Within r²SCAN, Al$_4$Mo$_2$Pt$_2$Ta [C222, no. 21] (pressurized to 4 GPa) is found to have a cell volume per atom of 15.2 Å³ per atom.
Within EAM (force field), Ag$_4$MoNi$_3$ [R3m, no. 160] is found to have a compression modulus of 122 GPa.
Within r²SCAN, a two-dimensional crystal of ordered Hf$_{0.75}$Ti$_{0.25}$Se$_2$ is found to have a length of lattice vector a of 3.729 Å, a b-axis length of 12.90 Å, an avg. NN distance r$_{NN}$ of 2.628 Å and a thickness excluding van der Waals radii of 3.156 Å.
Within HISS+SOC, TaNbTe4 [R3m] is found to have a theoretical E$_g$ of 0.00 eV.
Within LDA, MnIr3 [I4/mmm] (spins up-up-down) is found to have a total magnetic moment per atom of 0.11 μB/atom.
Al$_2$CuFe$_2$Ga [I4/mmm, no. 139] was studied in GGA-PBEsol, where its total magnetic moment per atom equals 0.03 μB/atom.
Within r²SCAN, Au$_4$SbSi$_3$ [I4/mmm, no. 139] is found to have a ΔE$_f$ of 0.20 eV per atom.
Within r2SCAN+rVV10, ordered Sc$_3$Sn$_{0.5}$Ge$_{0.5}$O$_2$ [C2/m, no. 12] is found to have a density of states within about 0.4 eV of the Fermi energy of 0.441 states/eV per atom.
Within mBEEF, FeKO$_3$ [Pm-3m, no. 221] (↑↑↓ spin order) is found to have a theoretical E$_g$ of 0.00 eV.
Ir$_7$Nb$_5$ [Pmm2, no. 25] (uniaxial strain ∥ [010]: +1.2%) was studied in r²SCAN, where its length of lattice vector a equals 2.816 Å, its b-axis length equals 13.88 Å, its cell length c equals 4.818 Å, its ρ equals 15.97 g/cm³, its avg. NN distance r$_{NN}$ equals 2.749 Å and its min. Ir–1NN distance equals 2.724 Å.
Al$_5$Cu$_4$Fe [P4/mmm, no. 123] was studied in LDA, where its R at 589 nm equals 69.43 %, its RI at 589 nm equals 2.897, its extinction coefficient κ (λ = 589 nm) equals 4.766, its RI at 193 nm equals 1.187 and its extinction coefficient κ (λ = 193 nm) equals 2.189.
S$_7$TaTeW$_3$ [P3m1, no. 156] was studied in SCAN+rVV10, where its cell volume per atom equals 19.2 Å³ per atom.
Co$_2$In$_3$Ni$_2$ [R3m, no. 160] was studied in r²SCAN, where its total magnetic moment per atom equals 0.57 μB/atom.
Ge$_2$Nb$_2$Si$_4$W [C2/m, no. 12] was studied in PET-MAD-S 1.6 (machine-learned potential), where its cell volume per atom equals 14.7 Å³ per atom.
BaLaCuS2Te [Cmcm] was studied in GGA-PBEsol, where its orientationally averaged effective hole mass (harmonic average) equals 0.511 m_e.
Sr3MgFe2O9 [P-3m1] was studied in GGA-PBEsol (remark: doubtful), where its effective mass of electrons equals 2.49 m_e.
Cu$_6$S$_8$SnTe [F-43m, no. 216] was studied in MACE-MPA-0 (machine-learned potential), where its cell volume per atom equals 20.5 Å³ per atom.
Within MACE-MPA-0 (machine-learned potential), CMgNi$_2$Ru [P4/mmm, no. 123] is found to have a compression modulus of 174 GPa.
Within PET-MAD-S 1.6 (machine-learned potential), B20 PtAl [P213] (-1.6% uniaxial strain along [001]) is found to have an E$_{strain}$ of 2.361 meV/atom and a stress along the uniaxial loading direction (positive for tension) of -3.238 GPa.
Within B3LYP, AuIn$_3$Sb$_2$Te$_2$ [P-4m2, no. 115] is found to have a theoretical E$_g$ of 0.48 eV.
Within MS2, CoGeV [Pnma, no. 62] is found to have a density of states within about 0.4 eV of the Fermi energy of 0.713 states/eV per atom.
BaCu$_2$S$_4$Ti [I222, no. 23] (pressurized to 1.5 GPa) was studied in HSE06, where its theoretical E$_g$ equals 1.58 eV.
Within GGA-PBEsol, Pd$_7$Pt$_5$ [Cm, no. 8] is found to have a length of lattice vector a of 11.66 Å, a b-axis length of 3.894 Å, a cell length c of 8.679 Å, a ρ of 16.20 g/cm³, an avg. NN distance r$_{NN}$ of 2.740 Å and an interaxial angle β in the conventional cell of 116.5 degrees.
Within PET-OMat-S (machine-learned potential), GePb$_4$Te$_5$ [R-3m, no. 166] is found to have an elastic tensor component C$_{44}$ of 32.98 GPa, a Voigt-Reuss-Hill Poisson ratio ν$_{VRH}$ of 0.279, a polycrystalline longitudinal sound velocity of 2.922 km/s, a transverse wave speed c$_T$ in a polycrystalline solid of 1.619 km/s and a Debye temperature Θ$_D$ from the average sound velocity of 166.2 K.
C$_6$H$_{16}$ClIN$_2$Zn [C2/c, no. 15] (pressurized to 1 GPa) was studied in r2SCAN+D3(BJ), where its cell volume per atom equals 9.8 Å³ per atom. In the lab, C6H16ClIN2Zn (C2/c) at ambient pressure shows a volume of 10.90 Å³/atom (100 K, diffraction).
Within SevenNet-0 (machine-learned potential), CdO$_6$SeSr$_2$ [Fm-3m, no. 225] is found to have a compression modulus of 115 GPa.
AgBiSr$_2$ [P4/mmm, no. 123] (initialized in form 2 of P4/mmm) was studied in rSCAN (remark: doubtful: it includes the strain energy of another functional's geometry), where its E − E(P4/mmm, form 1) equals -64.07 meV/atom.
ordered Ga$_{0.75}$Al$_{0.25}$Se$_{0.75}$S$_{0.25}$ [P3m1, no. 156] (ε$_{biax}$ = -1.5% in the (0001) plane) was studied in HSE06+D3, where its theoretical E$_g$ equals 2.08 eV.
C15 Cr$_2$Ta was studied in RPA@r2SCAN, where its ΔE$_f$ equals -0.13 eV per atom. Experimentally, it has a formation enthalpy of -26.99 kJ/mol (298 K, heat capacity combined with earlier thermochemical measurements).
Within r2SCAN+rVV10, ordered W$_{0.25}$Mo$_{0.75}$SSe$_{0.5}$Te$_{0.5}$ [P3m1, no. 156] (8% unlike-species pairs, P3m1 ordering) (remark: doubtful: it includes the strain energy of another functional's geometry) is found to have a relative energy taking the P3m1 atomic ordering with 0% unlike-species pairs as zero of -0.898 meV/atom.
Within PBE0, BaLaAgSe3 [P21/m] is found to have a theoretical E$_g$ of 2.62 eV.
C$_4$NTa$_5$ [R-3m, no. 166] was studied in r²SCAN, where its cell volume per atom equals 11.0 Å³ per atom.